Simulation summary

We ran r2SCAN-L on cubic Sc3LaN4 (P-43m, #215) and found that its mean atomic volume is 16.1 Å^3/atom.

We ran PET-OMat-S (machine-learned potential) on orthorhombic HfSr2Se4 (Pbam, #55) and found that its mean atomic volume is 28.8 Å^3/atom.

When rhombohedral In5P2AsSb2 (R3m, #160) is calculated with MACE-MPA-0 (machine-learned potential), the mean atomic volume is 30.8 Å^3/atom.

We ran AM05 on trigonal CuSrO6I (P312, #149) (remark: doubtful) and found that its mean atomic volume is 14.0 Å^3/atom.

We ran HSE06 hybrid DFT on Y3Sc2InN6 (C2/m) and found that its mean atomic volume is 13.2 Å^3/atom.

When rhombohedral Mn2Ba3O8 (R-3m, #166) is calculated with DFT (PBEsol), the mean atomic volume is 15.1 Å^3/atom. As measured, it has a volume of 15.53 Å³/atom (295 K, diffraction).

When monoclinic HgCd2MgS4 (Pm, #6) (-2.4% uniaxial strain parallel to [001]) is calculated with MS-PBEl, the mean atomic volume is 25.2 Å^3/atom.

We ran PET-OMat-S (machine-learned potential) on tetragonal Al5Ni2IrRu2 (P4mm, #99) (-3% uniaxial strain parallel to [100]) and found that its mean atomic volume is 12.9 Å^3/atom.